tetragonal TiHfCa3O7 (space group I4mm) (at 4 GPa) was studied in DFT-r2SCAN, where its a-axis length equals 3.941 Å, its c equals 19.59 Å, its mass per unit volume equals 5.005 g cm⁻³, its mean nearest-neighbour distance equals 2.057 Å, its shortest Ca nearest-neighbour distance equals 2.187 Å and its largest Ca–ligand distance in the first coordination shell equals 2.869 Å.
Within DFT-r2SCAN, HgGa2S2Se2 (space group P1) is found to have an electron effective mass m* of 0.17 m0.
trigonal WMnPbO6 (space group P312) (90° magnetic spiral) was studied in DFT-HSE06 (remark: doubtful: the k-mesh, or the interpolation on it, may be too coarse), where its energy relative to the ferromagnetically initialized state equals 1.789 meV per Mn atom.
triclinic C4H6O2S2 (space group P-1) (at 6 GPa) was studied in rVV10, where its volume equals 8.6 Å^3/atom. Experimentally, C4H6O2S2 (P-1) at ambient pressure has a volume of 10.92 Å³/atom (153 K, diffraction).
Cu2GeSe3 (space group Cc) (+0.5% uniaxial strain along [100]) was studied in PET-OMat-S (machine-learned potential), where its volume equals 22.3 Å^3/atom. In experiments on unstrained Cu2GeSe3 (Cc), the volume is 21.48 Å³/atom (293 K, diffraction).
Within DFT (LDA), Hf6CrSn2 (space group P-62m) is found to have a density of states within about 0.2 eV of the Fermi energy of 0.856 states/eV per atom.
Within DFT-HSE06, trigonal Sn3Ta2S2Se8 (space group P3m1) is found to have a calculated E_g of 0.00 eV.
Within TASK, hexagonal Al2Mn6ScGe4 (space group P-6m2) (AFM, alternating (0001) planes) is found to have a density of states within about 0.4 eV of the Fermi energy of 0.635 states/eV per atom and a maximum local spin moment of 2.792 μB.
Within DFT-HSE06, rhombohedral PbMo3Nb3Ge (space group R3) (+2% uniaxial strain parallel to [0001]) is found to have a volume of 16.9 Å^3/atom.
monoclinic Ba2C2Br (space group C2/c) (at the lattice parameters of Ba2C2I) was studied in DFT-PBEsol, where its calculated E_g equals 0.00 eV.
Y3MnAl3SiGe (space group P-6) (spins ferromagnetic) was studied in mBEEF, where its magnetic moment equals 0.25 Bohr magnetons per atom.
trigonal ordered Sr0.5Ca0.5CuAs (space group P-3m1) (under uniaxial strain of +1.5% in the [0001] direction, other dimensions fixed) was studied in DFT-HSE06, where its calculated E_g equals 0.46 eV.
Within DFT-PBEsol, Ba3W2O9 (space group R-3m) is found to have an E_f of -2.78 eV/atom.
Mg2AsN3 (space group Cmc21) was studied in DD-r2SCANH, where its calculated E_g equals 4.93 eV.
Within DFT-r2SCAN, rhombohedral Sn3TiS8 (space group R-3m) (+1% (11-20) biaxial strain) is found to have a volume of 23.2 Å^3/atom.
Within SevenNet-0 (machine-learned potential), monoclinic Pt3Co7Fe2 (space group Cm) is found to have a bulk modulus B_0 of 201 GPa.
Within r2SCAN+D3(BJ), monoclinic ordered BiAsSe2Te0.25S0.75 (space group Pm) is found to have an electron effective mass m* of 0.17 m0.
Within DFT-HSE06, hexagonal SnPt2U (space group P63/mmc) (+1.6% (0001) biaxial strain) (remark: doubtful) is found to have an energy difference ΔE with respect to the unstrained lattice of 4.059 meV per atom and a mean in-plane stress σ_∥ (positive = tensile) of 2.109 GPa.
trigonal PtIrBaO6 (space group P312) (+1% (0001) biaxial strain) was studied in DFT (LDA) (remark: doubtful), where its energy difference ΔE with respect to the unstrained lattice equals 2.278 meV per atom and its mean in-plane stress σ_∥ (positive = tensile) equals 2.484 GPa.
trigonal V2HfBaO8 (space group P-3m1) was studied in vdW-DF-C09 (remark: without LO-TO splitting), where its ω_max(Γ) equals 985 cm-1.
Within DFT-HSE06, orthorhombic ordered In0.25Ga0.25Al0.5Sb (space group P222) is found to have a density of states within about 0.2 eV of the Fermi energy of 0.303 states/eV per atom.
Within rev-vdW-DF2, monoclinic Pt2SnHfS8 (space group C2/m) is found to have a density of states within about 0.4 eV of the Fermi energy of 0.191 states/eV per atom.
Within BEEF-vdW, orthorhombic NiCo3Lu2Si4 (space group I212121) (remark: doubtful: it includes the strain energy of another functional's geometry) is found to have a total energy with respect to the C222-ordered phase of 2.428 meV per atom.
Within optPBE-vdW, tetragonal Ni4ScAs2 (space group P42/mnm) is found to have a density of states within about 0.4 eV of the Fermi energy of 0.785 states/eV per atom.
orthorhombic Ni2PtCoSi4 (space group Pmm2) was studied in DFT-PBEsol, where its a-axis length equals 3.158 Å, its b lattice parameter equals 3.191 Å, its c equals 9.554 Å, its mass per unit volume equals 8.345 g cm⁻³ and its mean nearest-neighbour distance equals 2.312 Å.
rhombohedral InZnAsTe (space group R3m) was studied in PBEsol+D3 (remark: doubtful: it includes the strain energy of another functional's geometry), where its E_f equals -0.28 eV/atom.
PuPt2 (space group Fd-3m) was studied in DFT-HSE06, where its volume equals 18.8 Å^3/atom. In experiments on PuPt2 (Fd-3m), the volume is 18.53 Å³/atom (diffraction).
hexagonal Sn2CoLa6 (space group P-62m) (+1.5% (0001) biaxial strain) was studied in DFT-HSE06, where its volume equals 31.4 Å^3/atom.
tetragonal SnZn2Nb (space group P4/mmm) was studied in PET-MAD-S 1.6 (machine-learned potential), where its min. optical phonon freq. at Γ (imag. as negative) equals 115.4 cm-1.
In2Ga5P6Sb (space group R3m) (+0.75% biaxial strain in the (0001) plane) was studied in GW (G₀W₀@r2SCAN), where its calculated E_g equals 0.90 eV.
tetragonal Ni3Ru3IrMo (space group P-4m2) was studied in DFT-HSE06, where its volume equals 12.6 Å^3/atom.
hexagonal Au5W (space group P-62m) (+2.4% (0001) biaxial strain) was studied in DFT-r2SCAN (remark: doubtful: two programs disagree under PBEsol), where its real part of the complex refractive index at 193 nm equals 1.277.